According to DFT (PBEsol), BeZnTe2 (#115) (-0.8% uniaxial strain along [110]) has a long-wavelength refractive index (mean over directions) of 2.870. According to optB86b-vdW, Sn4GeSi3 (#160) has a formation energy of 0.18 eV/atom. At the PET-MAD-S 1.6 (machine-learned potential) level, Zn3Se2Te (#44) (remark: without LO-TO splitting) shows a highest zone-center phonon frequency of 217 cm-1. According to DFT (r2SCAN), Rb4Br2IClF4 (#38) has a mean electron effective mass of 1.36 m_e. According to rVV10, V2MoTe6 (C2/m) (-0.75% uniaxial strain along [010]) (remark: without LO-TO splitting) has a highest zone-center phonon frequency of 301 cm-1. According to DFT (r2SCAN), In3AlAs4 (#25) has a volume of 26.9 Å³/atom. According to DFT (r2SCAN), Ba2CdBi2 (#36) has a lattice constant a of 5.029 Å, a lattice constant b of 18.74 Å, a lattice constant c of 8.560 Å, a density of 6.628 g/cm³, a mean distance to the nearest neighbour of 3.225 Å and a mean distance from Bi to its 2 nearest neighbours of 3.076 Å. At the DFT-LDA level, strontium oxide (#186) shows a calculated smallest direct gap of 2.937 eV. Experimentally, SrO (NaCl type, Fm-3m) has a smallest direct gap of 5.79 eV (single crystal, 2 K, direct gap at X point). At the hybrid DFT (HSE06) level, GeSi5C6 (#21) shows a calculated smallest direct gap of 2.346 eV. According to DFT-LDA, MoTaC2 (P3m1) has a volume of 12.2 Å³/atom. At the MACE-MPA-0 (machine-learned potential) level, Ba2ZrTaO6 (#123) (remark: without LO-TO splitting) shows a highest zone-center phonon frequency of 562 cm-1. At the DFT (PBEsol) level, Ti2Cu3Ga (#166) shows a volume of 13.6 Å³/atom. According to PET-MAD-S 1.6 (machine-learned potential), LaAuZn2Sn (I4mm) has a volume of 21.8 Å³/atom. According to DFT (r2SCAN), cobalt phosphosulfide (#31) (remark: without LO-TO splitting) has a highest zone-center phonon frequency of 470 cm-1. At the DFT (r2SCAN) level, YAg2In4 (#123) (on the lattice of ScAg2In4) shows a phonon-limited resistivity at 300 K of 18.4 μΩ cm. According to DFT (r2SCAN), Zn3In2O6 (#160) has a calculated band gap of 1.08 eV. Experimentally, Zn3In2O6 (lamellar, wurtzite-type ZnO slabs interspersed with InO3 lamella, R-3m) has a band gap of 2.6 eV. At the DFT (PBEsol) level, Hg2MnZnS2Se2 (#1) shows a volume of 23.8 Å³/atom. At the r2SCAN+rVV10 level, Sn3Pb2Si3 (#156) shows a formation energy of 0.28 eV/atom. At the DFT (r2SCAN) level, Zr3TiO8 (#215) (+1.6% biaxial strain in the (001) plane, other dimensions held) shows a calculated smallest direct gap of 3.841 eV. According to MS-PBEl, Zr2HfN (#194) has a formation energy of -0.85 eV/atom. At the DFT (r2SCAN) level, Zn7S3Te4 (Imm2) shows a lattice constant a of 4.111 Å, a lattice constant b of 28.98 Å, a lattice constant c of 5.742 Å, a density of 5.167 g/cm³ and a mean distance to the nearest neighbour of 2.456 Å. At the MACE-MPA-0 (machine-learned potential) level, Sr2Bi2O7 (Imma) shows a volume of 15.8 Å³/atom. At the OFR2 level, Lu4O4HF3 (Pm) (remark: doubtful: it includes the strain energy of another functional's geometry) shows an energy of mixing from LuOH and LuOF in the R-3m structure of 6.936 meV/atom. According to DFT-LDA, LiTlS (#129) has a calculated band gap of 0.59 eV. At the SevenNet-l3i5 (machine-learned potential) level, Cs2AuCl (P4/mmm) shows a bulk modulus of 12 GPa. According to AK13, ZrHf2S2Se4 (#164) has a mean electron effective mass of 0.63 m_e. At the HISS level, BaSr3SiGe3 (#25) shows a density of states within about 0.2 eV of the Fermi level of 0.228 states/eV per atom. At the DFT (r2SCAN) level, GaAl3As3Sb (#25) shows a lowest optical phonon at the zone centre (negative if imaginary) of 66.19 cm⁻¹, a mean lattice thermal conductivity at 300 K of 36.52 W/(m K) and a mean lattice thermal conductivity at 300 K with a single isotope of each element of 37.16 W/(m K). According to DFT (r2SCAN), zinc silicate (#65) has a volume of 9.6 Å³/atom. Measurements on Zn2SiO4 (R-3) find a volume of 12.52 Å³/atom (diffraction). At the MS1 level, MoW2Co (#40) shows a formation energy of 0.12 eV/atom. At the optB86b-vdW level, Cd4SnSiO8 (#216) shows a formation energy of -1.62 eV/atom. According to DFT (PBEsol), W3Ir (#223) has a volume of 15.3 Å³/atom.